Simulation summary

DFT-PBEsol predicts that beta-SiC has an average volume per atom of 10.4 Å3/atom. Measurements on SiC (F-43m) find a volume of 10.35 Å³/atom (diffraction). PET-OMat-S (machine-learned potential) predicts that Ga3P2As (Cc, No. 9) (under biaxial strain of -1% in the (001) plane) has an average volume per atom of 21.4 Å3/atom. DFT (LDA) gives PbCdSeTe (R3m, No. 160) (+3% uniaxial strain parallel to [11-20]) an average volume per atom of 27.0 Å3/atom. DFT (LDA) gives InAlN2 (P3m1) an average volume per atom of 12.5 Å3/atom. DFT-PBEsol gives lead titanium nitride (PbTiN2) (P4/nmm, No. 129) (under biaxial strain of -3.6% in the (100) plane) an average volume per atom of 13.5 Å3/atom. DFT-PBEsol gives SnGe (F-43m) an average volume per atom of 29.9 Å3/atom. EAM (force field) predicts that intermetallic CuAl2 (Cmcm, No. 63) has an average volume per atom of 15.3 Å3/atom. Measurements on CuAl2 (I4/mcm) find a volume of 14.96 Å³/atom (diffraction). DFT-PBEsol gives TiSi3C4 (P3m1, No. 156) an average volume per atom of 10.9 Å3/atom. MACE-MPA-0 (machine-learned potential) gives intermetallic NbMo (R-3m, No. 166) an average volume per atom of 16.8 Å3/atom. RPBE gives rock-salt HfC (under biaxial strain of -3% in the (001) plane) an average volume per atom of 12.2 Å3/atom. PET-OMat-S (machine-learned potential) gives InBNSb (P3m1, No. 156) an average volume per atom of 17.8 Å3/atom. DFT (LDA) predicts that TaSbO5 (Cmmm, No. 65) (under 20 GPa) has an average volume per atom of 15.4 Å3/atom. rigid-ion Morse (force field) predicts that ordered Mg0.25Zn0.75O (Cm, No. 8) (under biaxial strain of +2.4% in the (100) plane) has an average volume per atom of 11.8 Å3/atom. CHGNet 0.3.0 (machine-learned potential) predicts that sodium tantalum niobium oxide (Na2TaNbO6) (R3, No. 146) (under biaxial strain of +2% in the (0001) plane) has an average volume per atom of 12.7 Å3/atom. DFT-PBEsol predicts that yttrium indium gallium oxide (YInGa2O6) (P-3m1, No. 164) (under biaxial strain of -1.5% in the (0001) plane) has an average volume per atom of 11.8 Å3/atom. DFT-r2SCAN predicts that intermetallic WAg (Cmmm, No. 65) has an average volume per atom of 16.5 Å3/atom. PET-OMat-S (machine-learned potential) gives intermetallic PbLi2Sn (Fm-3m, No. 225) an average volume per atom of 21.7 Å3/atom. PET-MAD-S 1.6 (machine-learned potential) predicts that marcasite-type CuSe2 (under biaxial strain of +1.6% in the (001) plane) has an average volume per atom of 19.8 Å3/atom. As measured, unstrained CuSe2 (Pnnm) has a volume of 19.43 Å³/atom (diffraction). vdW-DF2 predicts that 1T-HfSe2 (P-3m1, No. 164) (under biaxial strain of +1% in the (0001) plane) has an average volume per atom of 28.4 Å3/atom. SevenNet-l3i5 (machine-learned potential) predicts that NaBiF2Br2 (P4mm) has an average volume per atom of 19.8 Å3/atom. DFT-r2SCAN predicts that IrPt2PdSi4 (Pm) has an average volume per atom of 14.8 Å3/atom. DFT-PBEsol gives LuScSi2O7 (C2, No. 5) (under biaxial strain of +1.6% in the (010) plane) an average volume per atom of 12.1 Å3/atom. DFT-PBEsol predicts that magnesium tungsten boride (Mg2WB6) (P6/mmm, No. 191) has an average volume per atom of 9.1 Å3/atom. MACE-MPA-0 (machine-learned potential) gives HgFeAl4Se8 (F-43m) an average volume per atom of 22.6 Å3/atom. DFT-PBE gives SnSi3CGe3 (Amm2, No. 38) an average volume per atom of 19.2 Å3/atom. PET-OMAD-S+D3(BJ) (machine-learned potential) gives Mg2Cd3SeTe4 (R3m, No. 160) an average volume per atom of 31.3 Å3/atom. DFT-PBEsol predicts that cesium bismuth tantalum chloride (Cs4BiTaCl12) (P-3m1, No. 164) has an average volume per atom of 32.7 Å3/atom. MACE-MPA-0 (machine-learned potential) gives Zr3Ti3MoN7 (Cm) an average volume per atom of 10.9 Å3/atom. r²SCAN+rVV10 gives GaAlPSb (Pmm2, No. 25) an average volume per atom of 24.3 Å3/atom. DFT-PBEsol predicts that ordered NiP0.5As0.5 (Amm2, No. 38) (+3% uniaxial strain parallel to [010]) has an average volume per atom of 13.1 Å3/atom. PET-OMat-S (machine-learned potential) predicts that Co2AgCu (P2/m) has an average volume per atom of 12.9 Å3/atom. DFT-PBEsol gives chromium molybdenum nitride (CrMoN2) (Cm, No. 8) an average volume per atom of 8.9 Å3/atom.